{"formula": "B20 iron monogermanide", "sg": "P213, #198", "xc": "BEEF-vdW", "energy of formation [eV/atom]": -0.01}
{"formula": "FeI2 (iron diiodide)", "sg": "P-3m1, #164", "xc": "revPBE+D3", "remark": "D3 may have made this false", "energy of formation [eV/atom]": -0.19, "observed": "formation enthalpy = -113 kJ/mol (298 K)"}
{"formula": "ferrous aluminate spinel", "xc": "rev-vdW-DF2", "energy of formation [eV/atom]": -2.57, "observed": "formation enthalpy = -1950.5 kJ/mol, or -2.8879 eV/atom (hercynite, 298 K)"}
{"formula": "K2WO4 (potassium orthotungstate)", "sg": "C2/m, #12", "xc": "PET-MAD (a learned potential that was trained on r²SCAN), at its own relaxed structure and not DFT's", "energy of formation [eV/atom]": -2.39, "observed": "formation enthalpy = -1582 kJ/mol (298.15 K, assessed thermochemical value)"}
{"formula": "Na2CdGe2Se6", "sg": "Cc", "xc": "r²SCAN0", "energy of formation [eV/atom]": -0.78}
{"formula": "L21 Rh2CuSn", "xc": "revPBE", "energy of formation [eV/atom]": -0.32}
{"formula": "Tl2Ba2CaCu2O8", "sg": "I4/mmm", "xc": "MS2", "energy of formation [eV/atom]": -1.59}
{"formula": "portlandite (calcium dihydroxide)", "xc": "MACE-MPA-0 (a learned potential that was trained on PBE), at its own relaxed structure and not DFT's", "energy of formation [eV/atom]": -1.85, "observed": "formation enthalpy = -986.09 kJ/mol (portlandite, 298 K)"}